Calculated properties

crystal, space group, case, functional, remark, result, observed
KNaMg2H6, "P-31m, no. 162", -, hybrid DFT (HSE06), -, E_f -0.22 eV atom⁻¹, -
RaBaPb, "Pnma, no. 62", -, r2SCAN+rVV10, -, B0 19 GPa, -
MnBe2C2, "P-3m1, no. 164", -, r2SCAN+rVV10, -, atomic volume 7.5 A^3/atom, -
TiRe, Pm-3m, -, DFT (r2SCAN), -, atomic volume 14.9 A^3/atom, volume 15.16 Å³/atom (diffraction)
Eu2(OH)F3, "Pmn21, no. 31", -, DFT (r2SCAN), -, atomic volume 13.0 A^3/atom, -
SnF3, "Fm-3m, no. 225", -, hybrid DFT (HSE06), -, computed bandgap energy 4.13 eV, -
Sb2TeSe2, "R3m, no. 160", -, hybrid DFT (HSE06), -, computed bandgap energy 0.68 eV, -
Mg3Ir, "P63/mmc, no. 194", -, DFT (r2SCAN), -, density ρ 5.98 g/cc; energy relative to competing phases 16 meV/atom; E_coh per atom 3.40 eV atom⁻¹; total density of states (TDOS) at EF 0.35 per eV per atom, -
cesium hexafluorovanadate(V) (CsVF6), "R-3, no. 148", -, hybrid DFT (HSE06), -, computed min. direct gap 5.22 eV, -
K4Ca2Sb2Te, "I4/mmm, no. 139", start: HSE06, G₀W₀@HSE06, -, lowest direct QP gap from one-shot GW starting from HSE06 2.93 eV; excess of the smallest direct quasiparticle bandgap over the fundamental one in one-shot GW from HSE06 0.12 eV, -
YCo2As2, I4/mmm, -, DFT (PBE), -, max. atomic moment 0.75 μB; μ0M 0.22 T; absolute value of the spin polarization at EF 1 %; magnetic energy difference ΔE = E_other − EFM (lowest-energy other order) 3 meV per magnetic atom, -
PbFCl-type CaHCl, P4/nmm, -, AFQMC on cohesion (with the RPA's size correction), -, AFQMC cohesive energy 3.58 eV atom⁻¹; ratio of the correlation contribution to the total cohesive energy 24 %, -
KAs4O6F, "C2/m, no. 12", -, r2SCAN+rVV10, -, density ρ 3.92 g/cc; E_coh per atom 4.14 eV atom⁻¹, -
SrSb, "Pmmn, no. 59", -, DFT (r2SCAN), -, E_f -1.17 eV atom⁻¹, -
ZrGa2, "Cmmm, no. 65", -, DFT (r2SCAN), -, E_f -0.62 eV atom⁻¹, -
AgAsTeO6, "P312, no. 149", -, DFT (r2SCAN), -, density ρ 5.82 g/cc; energy relative to competing phases -26 meV/atom; E_coh per atom 3.77 eV atom⁻¹, -
CH3SeCl3, "P-1, no. 2", -, r2SCAN+D4, -, computed bandgap energy 3.19 eV, -
RbCo(SO4)2, "P-1, no. 2", -, r2SCAN+U, -, E_f -1.64 eV atom⁻¹, -
LiLuSn, "F-43m, no. 216", -, DFT (r2SCAN), -, density ρ 6.12 g/cc; energy relative to competing phases 193 meV/atom; E_coh per atom 3.53 eV atom⁻¹, -
bismuth orthoniobate (BiNbO4), "I41/amd, no. 141", -, r2SCAN+rVV10, -, density ρ 6.52 g/cc; energy relative to competing phases 149 meV/atom; E_coh per atom 5.66 eV atom⁻¹, BiNbO4 (phase not stated): density 7.297 g/cm³ (from XRD lattice parameters)
strontium tantalum oxynitride (SrTaO2N), "Pmc21, no. 26", -, r2SCANh, -, computed min. direct gap 2.39 eV; computed Eg^SOC 2.26 eV; density ρ 7.97 g/cc; energy relative to competing phases -38 meV/atom, "SrTaO2N (alloy, I4/mcm): band gap 2.11 eV; SrTaO2N (perovskite, I4/mcm): optical gap 2.1 eV (powder, from absorption onset wavelength, diffuse reflectance)"
PtRh2O4, "Pm, no. 6", -, DFT (r2SCAN), the magnetic order is undecided, max. atomic moment 0.24 μB; μ0M 0.06 T; absolute value of the spin polarization at EF 43 %; magnetic energy difference ΔE = E_other − EFM (lowest-energy other order) 0.0 meV per magnetic atom, -
KAu3Te2, "C2/m, no. 12", -, DFT (r2SCAN), -, E_f -0.33 eV atom⁻¹, -
YbYGa4, "P6/mmm, no. 191", -, DFT (r2SCAN), -, atomic volume 21.1 A^3/atom, -
CdMnOF2, "I212121, no. 24", -, DFT (r2SCAN), -, E_f -2.20 eV atom⁻¹, -
YPtAs, "P-62m, no. 189", -, DFT (r2SCAN), -, atomic volume 19.3 A^3/atom, -
KCoAsO4, R-3, -, r2SCAN+U+rVV10, -, density ρ 3.78 g/cc, -
PdHg, P63/mmc, -, DFT (r2SCAN), -, atomic volume 20.6 A^3/atom, PdHg (P4/mmm): volume 16.95 Å³/atom (diffraction)
LiScTiO4, "P1, no. 1", -, r2SCANh, -, E_f -3.29 eV atom⁻¹, -
AgNO, "C2/m, no. 12", -, r2SCAN+rVV10, -, E_f 0.08 eV atom⁻¹, Ag2N2O2 (phase not stated): formation enthalpy 85.81 kJ/mol
Ra2FeGeO6, Pmc21, -, r2SCAN+U, -, E_f -2.24 eV atom⁻¹, -
CaMn(CO3)2, "R-3, no. 148", element: Mn, PBEsol+U+V, -, mean linear-response U 6.96 eV; average metal–ligand intersite Hubbard V from linear response 1.06 eV; d character of the VBM (PBEsol+U+V) 16 %, -